Computed values

Task: estimate the PBEsol result for hexagonal Ca₃NbCAs₂ (P6̄m2).
Answer: volume 22.4 Å³/atom

Task: estimate the PET-OMat-S (machine-learned potential) result for tetrataenite (NiFe) (initial space group Cmmm).
Answer: volume 11.2 Å³/atom
In the lab, it shows a volume of 11.49 Å³/atom (diffraction).

Q: What does SevenNet-0 (machine-learned potential) give for trigonal Zn₂SSe (P3m1)?
A: The volume is 21.9 Å³/atom.

Task: estimate the PBEsol result for Mg2OS (P-6m2) (at 10 GPa).
Answer: volume 12.4 Å³/atom

Task: estimate the MACE-MPA-0 (machine-learned potential) result for trigonal Al₃NP₂ (P3m1).
Answer: volume 17.2 Å³/atom

Task: estimate the PBEsol result for ZrSn3S8 (R-3m) (+1.2% uniaxial strain along [0001]).
Answer: volume 23.3 Å³/atom

Task: estimate the r2SCAN result for delta-AuSn (P6₃/mmc).
Answer: volume 23.0 Å³/atom
In the lab, AuSn (P63/mmc) shows a volume of 22.35 Å³/atom (diffraction).

Q: What does MACE-MPA-0 (machine-learned potential) give for rhombohedral gallium aluminum oxide GaAlO₃ (R3m) (-2% (0001) biaxial strain)?
A: The volume is 9.7 Å³/atom.

Task: estimate the PBEsol result for hexagonal AlB₂N₃ (P6₃mc).
Answer: volume 7.4 Å³/atom

Q: What does PBE give for monoclinic lutetium indium oxide LuInO₃ (C2/m)?
A: The volume is 13.9 Å³/atom.

Task: estimate the PBE result for rhombohedral Pt-Ni-In compound PtNi₃In₄ (R3).
Answer: volume 16.8 Å³/atom

Q: What does PBEsol give for orthorhombic Nb₂AsP (Imm2)?
A: The volume is 16.3 Å³/atom.

Q: What does PBEsol give for monoclinic Mn-Fe-Co compound MnFe₄Co₃ (Pm) (-0.5% uniaxial strain parallel to [001])?
A: The volume is 11.1 Å³/atom.

Q: What does rigid-ion Morse (force field) give for GeO2 (Fddd)?
A: The volume is 17.1 Å³/atom.
As measured, GeO2 (P42/mnm) has a volume of 9.21 Å³/atom (diffraction).

Q: What does PET-OMat-S+D3(BJ) (machine-learned potential) give for Ga2SeS (R3m)?
A: The volume is 22.9 Å³/atom.

Task: estimate the PET-OMAD-S (machine-learned potential) result for tetragonal tantalum niobium boride TaNb₂B₂ (P4/mbm) (+1.5% (001) biaxial strain).
Answer: volume 12.7 Å³/atom

Q: What does r2SCAN give for HfZrO4 (R-3m)?
A: The volume is 10.8 Å³/atom.

Q: What does LDA give for simple cubic As?
A: The volume is 19.9 Å³/atom.
Experiment gives As (R-3m) a volume of 21.53 Å³/atom (diffraction).

Task: estimate the PET-OMAD-S (machine-learned potential) result for TiSi3O8 (Cmmm).
Answer: volume 8.5 Å³/atom

Task: estimate the PBE+D3(BJ) result for orthorhombic niobium tungsten selenide NbW₃Se₈ (Pmm2) (-1% uniaxial strain parallel to [100]).
Answer: volume 20.0 Å³/atom

Q: What does SevenNet-l3i5 (machine-learned potential) give for tetragonal cobalt nickel silicide CoNi₄Si₁₀ (I4/mmm) (-1% uniaxial strain parallel to [100])?
A: The volume is 13.2 Å³/atom.

Task: estimate the PBEsol result for Mg3CdZn4O8 (Pm) (+2% uniaxial strain along [001]).
Answer: volume 12.4 Å³/atom

Q: What does r2SCAN+SOC give for CuAu-I-type Ga₂AsSb?
A: The volume is 25.7 Å³/atom.

Task: estimate the PBE result for Si (Ia-3) (at 4.5 GPa).
Answer: volume 17.6 Å³/atom
Measurements on Si (Ia-3) at ambient pressure find a volume of 18.26 Å³/atom (diffraction).

Task: estimate the PET-OMAD-S (machine-learned potential) result for tetragonal Ga₃PAs₂ (I4̄m2).
Answer: volume 21.8 Å³/atom

Task: estimate the PBEsol result for TaNbC2 (P-6m2) (at 3 GPa).
Answer: volume 10.9 Å³/atom

Task: estimate the PBE result for half-Heusler ScPtSb (F4̄3m).
Answer: volume 21.7 Å³/atom

Q: What does MACE-MPA-0 (machine-learned potential) give for tetragonal PbTi₂SiO₆ (P4mm)?
A: The volume is 14.3 Å³/atom.

Task: estimate the PBE result for LaScAl2O6 (R3).
Answer: volume 10.7 Å³/atom

Q: What does PBE give for monoclinic magnesium copper tungsten oxide MgCuW₂O₈ (P2)?
A: The volume is 11.3 Å³/atom.

Q: What does PBE give for trigonal Ga₃AlAsSb₃ (P3m1) (-2% (101̄0) biaxial strain)?
A: The volume is 27.7 Å³/atom.

Task: estimate the PBE result for V2SiN (P4/mmm) (remark: not the ground state).
Answer: volume 11.9 Å³/atom